DFT results

Formula & Symmetry & System & Theory & Remark & Result & experimental value \\
\hline
FeCoNiPt & #47 & - & HSE06 & - & calculated E$_{gap}$ 0.00 eV & - \\
TiO$_{2}$-II & - & - & PBEsol+U & - & average ε$_{∞}$ 6.608; long-wavelength index of refraction (isotropic average) 2.571 & TiO2 (P42/mnm): electronic permittivity = 6.34 (average over crystal directions); TiO2 (anatase, I41/amd): refractive index = 2.6 (at 589 nm, natural mineral) \\
YBi3S4Se2 & Pm & - & HISS+SOC & doubtful: it includes the strain energy of another functional's geometry & energy of mixing ΔE$_{mix}$ (reference states: Bi$_{2}$S$_{2}$Se and Y$_{2}$S$_{2}$Se, both in space group R$\bar{3}$m) -6.601 meV atom⁻¹ & - \\
HfSe$_{2}$IBr & #5 & - & r2SCAN+D3(BJ) & - & volumetric mass density 5.980 g/cm^3; mean nearest-neighbour distance 2.600 Å; unit-cell edge length a 6.974 Å; length of lattice vector b 12.56 Å; lattice constant c 7.249 Å; β angle of the conventional unit cell 108.1 ° & - \\
AlN & Fm-3m & -1.2% biaxial strain in the (001) plane & WC & - & calculated min. direct gap 5.647 eV & AlN (F-43m): smallest direct gap = 5.93 eV (film, spectroscopic ellipsometry) \\
GeSnS$_{3}$Te & #156 & (0001) plane strained biaxially by -1.5% & LDA & - & cell volume per atom 21.4 Å³/atom & - \\
AgAlTe$_{2}$O$_{8}$ & #12 & - & PBEsol & - & θ$_{D}$ from elastic constants 270.6 K; orientationally averaged effective hole mass (harmonic average) 2.678 m_e & - \\
AuCuGa$_{4}$ & #123 & - & rev-vdW-DF2 & doubtful: it includes the strain energy of another functional's geometry & ΔE$_{f}$ -0.14 eV per atom & - \\
In$_{5}$AlN$_{4}$As$_{2}$ & #156 & - & HSE06 & - & ΔE$_{f}$ 0.08 eV per atom & - \\
RbNa$_{2}$BN$_{2}$ & #139 & - & r2SCAN & - & cell volume per atom 15.7 Å³/atom & - \\
Pt$_{2}$CuZn$_{5}$ & #139 & - & r2SCAN & - & cell volume per atom 13.7 Å³/atom & - \\
CaZrSi2O7 & C2 & - & PBEsol & - & average ε$_{∞}$ 3.411; long-wavelength index of refraction (isotropic average) 1.847 & refractive index = 1.736 (gittinsite, at 589 nm) \\
Ti$_{3}$RuRh$_{2}$ & #123 & - & r2SCAN & - & cell volume per atom 14.6 Å³/atom & - \\
HfTi$_{3}$Ga$_{4}$Sb$_{4}$ & #107 & - & r2SCAN & - & ΔE$_{f}$ -0.34 eV per atom & - \\
Cd3ZnSTe3 & R3m & - & PET-OMat-S+D3(BJ) (machine-learned potential) & - & ΔE$_{f}$ -0.41 eV per atom & - \\
Cd$_{5}$OTe$_{4}$ & #119 & - & OFR2 & - & calculated min. direct gap 0.648 eV & - \\
SrRhNi & #74 & - & SevenNet-0 (machine-learned potential) & without LO-TO splitting & highest phonon wavenumber at q = 0 (without LO–TO splitting) 222 cm-1 & - \\
Ti4AlO2S & P-6m2 & - & LDA & - & ΔE$_{f}$ -1.93 eV per atom & - \\
MgZr3N & Pmmm & -1.2% biaxial strain in the (100) plane & PET-OMAD-S (machine-learned potential) & - & softest optical mode frequency at q = 0 (negative if unstable) 137.6 cm-1 & - \\
RuIr$_{2}$CuAl$_{4}$ & #99 & - & HSE06 & - & calculated E$_{gap}$ 0.00 eV & - \\
L12 YAl$_{3}$ & #221 & - & PBEsol & without LO-TO splitting & highest phonon wavenumber at q = 0 (without LO–TO splitting) 299 cm-1 & - \\
CuScSi$_{2}$O$_{6}$ & #155 & - & HSE06 & - & ΔE$_{f}$ -2.42 eV per atom & - \\
BaSrZnAs2 & Cmc21 & - & r2SCAN & without LO-TO splitting & highest phonon wavenumber at q = 0 (without LO–TO splitting) 187 cm-1 & - \\
Sn$_{2}$Cl$_{3}$Br & #63 & - & HSE06+BSE & - & ground-state direct-exciton binding energy 0.525 eV; lowest dipole-allowed exciton energy 3.108 eV; refractive index at λ = 589 nm from the Bethe–Salpeter equation 2.486 & - \\
BaSr$_{3}$Hf$_{4}$O$_{12}$ & #123 & in the BaSr$_{3}$Ti$_{4}$O$_{12}$ lattice & HSE12s & - & calculated min. direct gap 5.858 eV & - \\
TiMoSi & P-62m & - & PBEsol & - & elastic stiffness c44 90.29 GPa; ν (Hill average) 0.311; v$_{L}$ (polycrystal) 6.950 km/s; v$_{t}$ (polycrystal) 3.639 km/s; θ$_{D}$ from elastic constants 494.4 K & - \\
RaAl$_{2}$H$_{6}$ & #160 & - & r2SCAN+SOC & - & average electron effective mass 0.64 m_e & - \\
Hf$_{3}$CuZn$_{2}$ & #123 & - & r2SCAN & - & average DOS within approximately ±0.2 eV of the Fermi level 0.834 states/eV per atom & - \\
BaMg$_{2}$AgGe & #107 & - & r2SCAN & - & unit-cell edge length a 4.591 Å; lattice constant c 12.14 Å; volumetric mass density 4.756 g/cm^3; mean nearest-neighbour distance 2.915 Å & - \\
NaBO$_{2}$ & #122 & - & MACE-MPA-0 (machine-learned potential) & without LO-TO splitting & highest phonon wavenumber at q = 0 (without LO–TO splitting) 953 cm-1 & - \\
NbVMo2 & Fm-3m & - & vdW-DF-C09 & - & average DOS within approximately ±0.2 eV of the Fermi level 0.664 states/eV per atom; mean carrier speed at the Fermi energy 6.851 10⁵ m/s & - \\
Ba3CaMg2 & P4/mmm & - & HISS & - & cell volume per atom 47.1 Å³/atom & - \\